[r²SCAN+D3(BJ)] AsGaSe2Te (space group R3m): volume = 24.2 Å³/atom
[r²SCAN0] tetragonal LaZnNO (space group No. 129): calculated band gap = 3.52 eV
[SevenNet-0 (machine-learned potential)] monoclinic Cd3In2SiO8 (space group No. 8): volume = 13.6 Å³/atom
[MS2] rock-salt sodium bromide: hole mass (harmonic mean over directions) = 1.076 m_e
[DFT-PBEsol] tetragonal chromium iron nickel carbide (Cr3Fe3Ni2C2) (space group No. 115), uniaxial strain ε = -0.8% along [110] (remark: doubtful): density of states within about 0.2 eV of the Fermi level = 1.056 states/eV per atom, spin polarisation near the Fermi level = -19.39 %, largest spin moment on one atom = 1.645 μB, energy relative to the unstrained cell = 0.632 meV/atom, uniaxial stress, positive in tension = -2.281 GPa
[PBE0] tetragonal strontium lead titanium oxide (Sr3PbTi2O9) (space group No. 123): calculated band gap = 2.55 eV
[DFT-PBEsol] orthorhombic lanthanum rhenium oxide (La3ReO8) (space group No. 63), uniaxial strain ε = +1% along [100]: energy relative to the unstrained cell = 0.517 meV/atom, uniaxial stress, positive in tension = 1.284 GPa
[PET-OMat-S (machine-learned potential)] orthorhombic intermetallic PtNi3 (space group No. 47): volume = 12.1 Å³/atom
[PBE+D3] hexagonal lithium iodide, -2.25% isotropic strain within the (0001) plane: hole mass (harmonic mean over directions) = 0.904 m_e
[rev-vdW-DF2] trigonal Ge2Ga2S5 (space group No. 164): volume = 19.3 Å³/atom
[PBE+D3(BJ)] cubic rubidium silver fluoride (RbAgF3) (space group No. 221), Cmmm symmetry prior to relaxation (remark: doubtful: it includes the strain energy of another functional's geometry): energy relative to the Pm-3m structure = 0.20 meV/atom
[DFT (LDA)] GaAlSb2 (space group P3m1): hole mass (harmonic mean over directions) = 0.111 m_e
[DFT-PBEsol] triclinic Zr3Se2S4 (space group No. 2), +1% (001) biaxial strain, out-of-plane dimension fixed: hole mass (harmonic mean over directions) = 0.698 m_e
[RPBE+D3] cubic gallium(II) selenide (GaSe) (space group No. 216): volume = 29.3 Å³/atom; vs lab value: GaSe (P63/mmc): volume = 24.24 Å³/atom (diffraction)
[DFT-PBE] rhombohedral Ca2TiGeO6 (space group No. 146): formation energy = -2.67 eV/atom
[hybrid DFT (HSE06)] hexagonal indium(II) telluride (InTe) (space group No. 194): calculated smallest direct gap = 0.904 eV; vs lab value: InTe (P63/mmc): band gap = 1.8 eV (film, 2 layers, scanning tunnelling spectroscopy)
[DFT (r2SCAN)] trigonal Zr4S5Se3 (space group No. 156) (remark: doubtful: it includes the strain energy of another functional's geometry): formation energy = -1.70 eV/atom
[SevenNet-0 (machine-learned potential)] rhombohedral strontium zinc oxysulfide (SrZnOS) (space group No. 160), at p = 4 GPa: volume = 16.7 Å³/atom
[DFT (LDA)] L12-ordered Cu3Ag, +1% isotropic strain within the (001) plane: density of states within about 0.2 eV of the Fermi level = 0.279 states/eV per atom
[DFT-PBEsol] monoclinic intermetallic CuIn3 (space group No. 12): formation energy = 0.08 eV/atom
[DFT-PBE] Ti2Ni2GeSi3 (space group Pm), -2% uniaxial strain along [100]: lattice constant a = 5.792 Å, lattice constant b = 2.938 Å, lattice constant c = 6.613 Å, density = 5.459 g/cm³, mean distance to the nearest neighbour = 2.405 Å, shortest distance from Ni to its first shell of neighbours = 2.281 Å
[DFT-PBEsol] cubic indium metal (In) (space group No. 221): volume = 27.3 Å³/atom; vs lab value: In (I4/mmm): volume = 25.49 Å³/atom (diffraction)
[r²SCAN+rVV10] monoclinic lanthanum orthotantalate (LaTaO4) (space group No. 13), uniaxial strain ε = -0.5% along [001]: volume = 13.6 Å³/atom; vs lab value: unstrained LaTaO4 (Cmc21): volume = 13.61 Å³/atom (diffraction)
[GFN1-xTB (tight binding)] simple cubic elemental tin: elastic constant C11 = 263.0 GPa, elastic constant C12 = 3.88 GPa, elastic constant C44 = -2.50 GPa